DFT results

With GGA-PBEsol, we obtain for zincblende ZnSe (space group F-43m) (-2% uniaxial strain along [111]) a calculated energy gap of 1.2 eV. Experimentally, unstrained ZnSe (F-43m) has a band gap of 2.8 eV (0 K). With GW (G0W0 from PBE), we obtain for rocksalt ZnO (space group Fm-3m) (at 6 GPa) a calculated energy gap of 2.4 eV. When ZnO (wurtzite, P63mc) at ambient pressure is measured, the band gap is 3.37 eV. With HSE06@PBE, we obtain for indium aluminum nitride (InAlN2) (space group R3m) (-0.8% biaxial strain in the (0001) plane) a calculated energy gap of 1.9 eV. In the lab, Al0.5In0.5N (alloy, wurtzite, P63mc) shows an optical gap of 2.56 eV (film, sputtered on sapphire, degenerate n-type 10^20-10^21 cm-3, Burstein-Moss shifted). Calculations on zirconium hafnium carbide (ZrHfC2) (space group P4/mmm) with DFT-LDA yield a calculated energy gap of 0.0 eV. With HSE, we obtain for Pb2SSe (space group P3m1) a calculated energy gap of 0.7 eV. In experiments on PbS0.5Se0.5 (alloy, Fm-3m), the band gap is 0.33 eV (300 K). With HSE, we obtain for magnesium zinc telluride (MgZnTe2) (space group P-4m2) a calculated energy gap of 2.5 eV. With GW (G0W0 from PBE), we obtain for zincblende BP (space group F-43m) (+1% uniaxial strain along [111]) a calculated energy gap of 1.9 eV. In the lab, unstrained BP (F-43m) shows a band gap of 2.0 eV (298 K). Calculations on cristobalite-type BPO4 (space group I-4) (+1.5% biaxial strain in the (100) plane) with HSE06@PBE yield a calculated energy gap of 9.2 eV. Calculations on cubic GaAs (-2.4% uniaxial strain along [110]) with HSE06@PBE yield a calculated energy gap of 1.2 eV. Experiment gives unstrained GaAs (sphalerite, F-43m) a band gap of 1.42 eV (298 K). Calculations on CuAu-ordered GaAlAs2 (+1.2% biaxial strain in the (110) plane) with HSE yield a calculated energy gap of 1.7 eV. Calculations on aluminum antimonide (AlSb) (space group F-43m) with GW (G0W0 from PBE) yield a calculated energy gap of 1.7 eV. Measurements on it find a band gap of 1.6 eV (sphalerite, 298 K). Calculations on rubidium yttrium sulfide (RbYS2) (space group R-3m) with GW (G0W0 from PBE) yield a calculated energy gap of 3.7 eV. In the lab, RbYS2 (R-3m) shows a band gap of 4.04 eV (doped, band edge in photoluminescence excitation).